Calculated properties

1. CoRh2Pt (I-4m2): WC density of states within about 0.2 eV of the Fermi level 1.436 states/eV per atom, mean Fermi velocity 2.990 10⁵ m/s, spin polarisation near the Fermi level -17.86 %, largest spin moment on one atom 1.852 μB
2. ZrScV10 (C2/m): MS1 theoretical band gap 0.00 eV
3. Hf2 Sc9 Zr1 (Immm), -0.75% uniaxial strain along [010]: r2SCAN meta-GGA lowest optical phonon at the zone centre (negative if imaginary) 71.68 cm⁻¹
4. ordered CuIn0.5Ga0.5SeS (Fmm2), -0.75% uniaxial strain along [010]: HSE06 hybrid DFT theoretical smallest direct gap 1.132 eV; vs experiment: CuIn0.5Ga0.5SeS (alloy, I-42d): band gap 1.56 eV (nanostructure, 295 K, optical absorption)
5. Ni5 Ta1 (Cmmm): vdW-DF-C09 density of states within about 0.2 eV of the Fermi level 0.822 states/eV per atom
6. Al2 Ca1 Se2 Te2 (Pnc2): GGA-PBEsol volume 27.3 Å³/atom
7. ordered In0.25Al0.25Ga0.5P0.25Sb0.75 (Cm): rev-vdW-DF2 volume 29.1 Å³/atom
8. Ag1 Ge1 Y2 (Amm2): HSE06 hybrid DFT transverse speed of sound in a polycrystal 2.716 km/s, elastic Debye temperature 309.8 K
9. Lu2 O7 Ti2 (C2/m), +3% uniaxial strain along [001], other dimensions held: PET-OMat-S (machine-learned potential) lowest optical phonon at the zone centre (negative if imaginary) 99.22 cm⁻¹
10. Hf1 Mg2 O4 (C2/m): r2SCAN meta-GGA density 5.416 g/cm³, mean distance to the nearest neighbour 1.979 Å, lattice constant a 10.98 Å, lattice constant b 3.302 Å, lattice constant c 5.133 Å, β of the conventional cell 106.4 °
11. ordered Au2Sn0.5Si0.5Bi2 (Pm): PBEsol+D3 (remark: doubtful: it includes the strain energy of another functional's geometry) energy of mixing from Au2SnBi2 and Au2SiBi2 in the P21/m structure 16.44 meV/atom
12. As1 Ge1 Mg1 O8 Sb1 (Cm): MACE-MPA-0 (machine-learned potential) shear modulus (Hill average) 43.30 GPa, Young's modulus (Hill average) 107.8 GPa, highest zone-centre vibration of the computed cell 872.6 cm⁻¹, energy of mixing from MgGeSb2O8 and MgGeAs2O8 in the C2/m structure 15.67 meV/atom, Poisson's ratio (Hill average) 0.244, longitudinal speed of sound in a polycrystal 5.229 km/s
13. Al1 Hf1 O6 Ta1 (P42nm): HSE06 hybrid DFT theoretical smallest direct gap 4.485 eV
14. c-Zr3N4 (I-43d): PET-OMat-S (machine-learned potential) (remark: without LO-TO splitting) highest zone-center phonon frequency 635 cm-1
15. Ba1 S1 Se2 (P-421m), -2% uniaxial strain along [100]: HSE06 hybrid DFT (remark: without LO-TO splitting) highest zone-center phonon frequency 394 cm-1
16. O3 Y2 (Pbcn), at 5 GPa: GGA-PBEsol (remark: without LO-TO splitting) highest zone-center phonon frequency 587 cm-1; vs experiment: O3 Y2 (Ia-3) at ambient pressure: highest zone-centre phonon 592 cm⁻¹ (powder, Raman)